Compound, Symmetry, Case, Functional, Remark, Result, measured
LaSbS2Br2, "P21/c, #14", "missing Br atom, Wyck. 4e, frac. coords 0.42 0.12 0.37, defect's lowest-energy growth limit", r2SCAN+rVV10 with HSE06 band edges, further charges may be stable, "E_f(q = +1, EF = E_VBM) -0.47 eV; E_f(q = 0, EF = E_VBM) 1.74 eV; E_f(q = -1, EF = E_VBM) 4.09 eV", -
BaLa2FeS5 (101), "I4/mcm, #140", "terminated by half a plane of S, with La beneath, from the bulk band edges", DFT-r2SCAN, -, electron affinity χ 4.3 eV, -
SrxBa1−xTiO3 (x = 0.619), "Pm-3m, #221", random substitutional alloy, DFT-r2SCAN, "The cell didn't keep the structure that is given, since the atoms of one kind of site moved 0.09 Å together, so its values are those of a distorted form", average volume per atom 12 Å^3/atom, -
SbO(SO4), "P-1, #2", "(010) surface plane, O-terminated, with S and O beneath", DFT-r2SCAN, -, specific surface energy 0.1 J m-2, -
ThNiSn (111), "F-43m, #216", "Sn-terminated, with Ni beneath, from the bulk band edges", DFT-HSE06, -, VBM depth below vacuum 4.7 eV, -
wurtzite CdS, P63mc, S on Cd's site, DFT-HSE06, further charges may be stable, "zero-phonon line for electron capture in charge state +1 1.52 eV; relaxation energy for electron capture in charge state +1 0.54 eV; average phonon energy for electron capture in charge state +1 23 meV; classical barrier for electron capture by multiphonon emission at a center of charge +1 0.44 eV; peak photon energy emitted if electron capture by the +1 charge state is radiative 0.98 eV; PL FWHM (300 K, electron capture, initial charge +1) 0.41 eV", -
α-quartz silica, "P3221, #154", O interstitial adjacent to an O interstitial, DFT-HSE06, shallow levels aren't counted, upper limit of the stable charge-state range 1 e, -
BaZn(CN2)2 (010), "Pbca, #61", "N-terminated, with Ba beneath, from the bulk band edges", DFT-r2SCAN, -, VBM depth below vacuum 4.7 eV, -
monoclinic hafnium oxide, "P21/c, #14", Sr atom occupying a Hf lattice site adjacent to a Sr atom occupying a Hf lattice site, DFT-HSE06, the host may rearrange around Sr_Hf–Sr_Hf(0); the host may rearrange around Sr_Hf(0), binding energy (positive means attraction) for Sr_Hf^0 + Sr_Hf^0 -> (Sr_Hf-Sr_Hf)^0 1.35 eV, -
orthorhombic Ca3AsN, -, "Eu atom occupying a Ca lattice site, multiplicity 4, Wyckoff letter c, fractional position 0.01, 0.25, 0.04", r2SCAN with HSE06 band edges, -, unpaired-electron count n_unp at a net charge of +1 6; unpaired-electron count n_unp at a net charge of 0 7, -
ZrCo6Ge6, "P6/mmm, #191", "neutral missing Zr atom, at the Zr-rich extreme", DFT-r2SCAN, -, unrelaxed defect formation energy 2.25 eV; variation of the total magnetic moment 0.0 μB, -
cubic perovskite RbHgF3, "Pm-3m, #221", "interstitial F diffusion, ion charge: -1, path: the easiest", HSE06 on a learned potential's paths, -, E_mig 0.08 eV, -
Sc4In2O (101), "I4/mmm, #139", "terminated by half a plane of ScO, with Sc beneath", DFT-r2SCAN, -, direction-averaged surface stress (tensile positive) -0.6 N/m, -
Li2Mg2(SO4)3, "Pbcn, #60", "Mg-on-Li antisite, under the most favorable growth conditions for the defect", r2SCAN with HSE06 band edges, -, E_form (EF at midgap) 1.41 eV, -
half-Heusler MgAuSn (110), -, "MgAuSn-terminated, with MgAuSn beneath", DFT-r2SCAN, -, "surface relaxation Δz of the outer Mg atoms (relative to the slab center, outward positive) -0.16 Å; surface relaxation Δz of the outer Au atoms (relative to the slab center, outward positive) -0.12 Å; surface relaxation Δz of the outer Sn atoms (relative to the slab center, outward positive) 0.16 Å", -
Ba2BiInSe5, "Cmc21, #36", "F atom occupying a Se lattice site, 4a site (0, 0.5, 0.91), most favorable growth conditions for the defect", r2SCAN+rVV10 with HSE06 band edges, -, "E_f(q = +1, EF = E_VBM) 0.04 eV; E_f(q = -1, EF = E_VBM) 3.01 eV", -
Cu2SiTe3 (021), "Cc, #9", "terminated by half a plane of Te, with Cu, Te and Cu beneath", r2SCAN+rVV10, -, work function φ 4.8 eV, -
strontium indium sulfide (SrIn2S4), "Fddd, #70", "In interstitial, under the most favorable growth conditions for the defect", r2SCAN+rVV10 with HSE06 band edges, further charges may be stable, "E_f(q = +3, EF = E_VBM) -2.75 eV; E_f(q = +2, EF = E_VBM) -1.93 eV; E_f(q = +1, EF = E_VBM) -1.10 eV; E_f(q = 0, EF = E_VBM) 2.07 eV", -
BeSnP2, "I-42d, #122", Cr atom occupying a Sn lattice site, r2SCAN with HSE06 band edges, further charges may be stable, 300 K emission peak width (FWHM) for capture of a VBM hole by the -1 charge state 0.25 eV, -
Ag2MgSnS4, "P-42m, #111", Sb atom occupying a Sn lattice site, r2SCAN with HSE06 band edges, -, (+/0) thermodynamic transition level above the valence band edge 0.92 eV; (+/0) thermodynamic transition level below the conduction band edge 0.68 eV; (0/-) thermodynamic transition level above the valence band edge 1.33 eV; (0/-) thermodynamic transition level below the conduction band edge 0.26 eV, -
scheelite-type SrZnF4, -, Zn interstitial, r2SCAN with HSE06 band edges, further charges may be stable, (2+/0) thermodynamic transition level above the valence band edge 5.38 eV; (2+/0) thermodynamic transition level below the conduction band edge 2.22 eV, -
CuCdGaS3, "Cm, #8", In atom occupying a Cd lattice site, r2SCAN with HSE06 band edges, -, (+/0) thermodynamic transition level above the valence band edge 1.39 eV; (+/0) thermodynamic transition level below the conduction band edge 0.02 eV, -
BiMnO(PO4), "P21/c, #14", "(10-1) surface plane, O-terminated, with O, O and BiMn beneath", r2SCAN+U, -, "surface relaxation Δz of the outer O atoms (relative to the slab center, outward positive) -0.36 Å", -
diamond (carbon), -, Al substitutional adjacent to a Mg substitutional, DFT-HSE06, -, (+/0) thermodynamic transition level above the valence band edge 0.83 eV; (+/0) thermodynamic transition level below the conduction band edge 4.48 eV; (0/-) thermodynamic transition level above the valence band edge 1.48 eV; (0/-) thermodynamic transition level below the conduction band edge 3.83 eV, -
iron germanide (FeGe), "C2/m, #12", -, DFT-r2SCAN, -, net magnetization 1.1 Bohr magnetons per atom, "FeGe (cubic B20, P213): saturation moment per atom 0.5 μB"
Ca3Ga2P4, C2/c, "(100) surface, ending in half a plane of Ca over P", DFT-r2SCAN, -, "surface relaxation Δz of the outer Ca atoms (relative to the slab center, outward positive) -0.28 Å", -
anti-bixbyite magnesium nitride, -, "S atom occupying a N lattice site, 8a site (0, 0, 0), most favorable growth conditions for the defect", r2SCAN with HSE06 band edges, -, "E_f(q = +1, EF = E_VBM) -1.21 eV; E_f(q = 0, EF = E_VBM) 1.51 eV", -
Pd2PbBi (11-1), "Cm, #8", "Pb-terminated, with Pd beneath and, on the other side, PdBi-terminated, with Pd beneath", DFT-r2SCAN, -, surface energy γ̄ (mean of top and bottom surfaces) 0.72 J m-2; azimuthally averaged mean surface stress (tensile > 0) 0.9 N/m, -
Ca0.5Sr0.5Rh2Ge2, I4/mmm, random alloy, DFT-r2SCAN, -, average Ca–Rh bond length 3.36 Å; average Ca–Ge bond length 3.24 Å; average Sr–Rh bond length 3.38 Å; average Sr–Ge bond length 3.27 Å, -
cinnabar-type mercury selenide, -, "Co atom occupying a Hg lattice site, under the most favorable growth conditions for the defect", r2SCAN+rVV10 with HSE06 band edges, further charges may be stable, E_form (EF at midgap) 0.55 eV, -
Sc5Ir4Si10 (110), "P4/mbm, #127", "terminated by 2 Si, with ScSi4 beneath", DFT-r2SCAN, -, work function φ 4.5 eV, -
molybdenum mononitride (MoN), "P63/mmc, #194", dilute Sr atom occupying a Mo lattice site, DFT-r2SCAN, -, enthalpy of solution at saturation 3.10 eV; misfit volume ΔV 10.5 Å³ per solute atom, -